Compound	Symmetry	System	Theory	Remark	Result	measured
wurtzite MgS	P63mc	-	DFT (PBEsol)	-	atomic volume 22.5 Å^3/atom	MgS (Fm-3m): volume = 17.61 Å³/atom (diffraction)
monoclinic SnMnLa2O6	C2/m, monoclinic	uniaxial strain ∥ [100]: -2%	PET-OMat-S (machine-learned potential)	-	atomic volume 13.8 Å^3/atom	-
orthorhombic NbPb2ScO6	Amm2, orthorhombic	biaxially strained by -1.5% in the (001) plane	DFT (r2SCAN)	-	theoretical lowest direct bandgap 3.172 eV	unstrained NbPb2ScO6 (alloy, Pm-3m): band gap = 3.2 eV (optical absorption edge)
Bi2PbSe4	-	freestanding sheet, uniaxially strained in-plane by +1%, normal to a shortest lattice vector	PET-OMAD-S (machine-learned potential)	-	E_strain 0.403 meV atom⁻¹; uniaxial stress as force per unit width (positive for tension) 0.598 N/m	-
rhombohedral NiTlMg3O6	R-3c, rhombohedral	-	PBE+U	-	magnetic moment 0.09 μB/atom	-
hexagonal SnSiO4	P63mc, hexagonal	-	SevenNet-l3i5 (machine-learned potential)	-	atomic volume 22.8 Å^3/atom	-
hexagonal WZr3N4	P-6m2, hexagonal	-	DFT (PBEsol)	-	theoretical Eg 0.00 eV	-
MnFe3Pt2Pd2	Pmmm	-	LAK	doubtful: it includes the strain energy of another functional's geometry	enthalpy of formation -0.19 eV per atom	-
tetragonal yttrium niobate	P-4m2, tetragonal	pressurized to 20 GPa	DFT (r2SCAN)	-	mh* (harmonic average over directions) 1.290 m_0	-
chalcopyrite silver indium sulfide	-	biaxially strained by +1% in the (110) plane	DFT (PBEsol)	-	strain perpendicular to the (110) plane -1.076 %	-
galena (PbS)	Fm-3m	-	DFT (PBEsol)	-	isotropic Poisson ratio (VRH) 0.267; vL (polycrystal) 3.676 km s⁻¹; polycrystalline transverse sound velocity 2.072 km s⁻¹; elastic-constant Debye temperature TD 232.7 K	Poisson's ratio = 0.276 (isotropic average of measured elastic constants), longitudinal speed of sound = 3.77 km/s (galena), transverse speed of sound = 1910 m/s (NaCl type), Debye temperature = 227 K (cubic, single crystal)
tetragonal ZrSi5N8	I-4, tetragonal	-	DFT (PBEsol)	-	effective mass of electrons 1.00 m_0	-
monoclinic HZO	Pc, monoclinic	biaxially strained by -1% in the (001) plane	GLLB-SC	-	mh* (harmonic average over directions) 1.539 m_0	-
orthorhombic SnCdSSe	Pmm2, orthorhombic	-	PET-OMAD-S (machine-learned potential)	-	enthalpy of formation -0.45 eV per atom	-
cubic barium zirconate	Pm-3m, cubic	in the unit cell of BaMoO3	CHGNet 0.3.0 (machine-learned potential)	-	vL (polycrystal) 7.187 km s⁻¹; polycrystalline transverse sound velocity 3.556 km s⁻¹; elastic-constant Debye temperature TD 489.1 K	unstrained BaZrO3 (Pm-3m): Debye temperature = 544 K (from elastic constants, ultrasonic pulse echo)
cubic barium	Im-3m, cubic	-	DFT (r2SCAN)	-	average DOS within approximately ±0.2 eV of the Fermi level 1.235 states/eV per atom; mean Fermi velocity ⟨vF⟩ 3.969 10⁵ m/s; shear modulus (VRH average) 6.14 GPa; E_VRH 14.83 GPa; C11 12.80 GPa; C12 6.23 GPa	shear modulus = 4.86 GPa (A2, 298 K), Young's modulus = 12.8 GPa (bcc), C11 = 12.6 GPa (single crystal), C12 = 8 GPa (single crystal)
rhombohedral BeMgSe2	R-3m, rhombohedral	-	DFT (PBE)	-	atomic volume 17.8 Å^3/atom	-
trigonal rhenium ditelluride	P-3m1, trigonal	-	SevenNet-0 (machine-learned potential)	doubtful: it includes the strain energy of another functional's geometry	enthalpy of formation 0.00 eV per atom	-
rhombohedral GaScMgO4	R3m, rhombohedral	uniaxial strain ∥ [0001]: +4.5%	TPSS	-	effective mass of electrons 0.39 m_0	-
orthorhombic CoPdGeSi	Pmn21, orthorhombic	-	PET-OMat-S (machine-learned potential)	-	bulk modulus B0 152 GPa	-
tetragonal Cd8Cr4Sm	I4/mmm, tetragonal	-	DFT (PBE)	-	cell length a 10.11 Å; c 5.281 Å	-
AlTaO4	P-4m2	-	DFT (r2SCAN)	doubtful	effective mass of electrons 0.86 m_0	-
rhombohedral AlGa2ScO6	R3, rhombohedral	-	BLYP	-	effective mass of electrons 0.37 m_0	-
trigonal HfSi3O8	P3, trigonal	-	DFT (PBEsol)	-	enthalpy of formation -2.98 eV per atom	-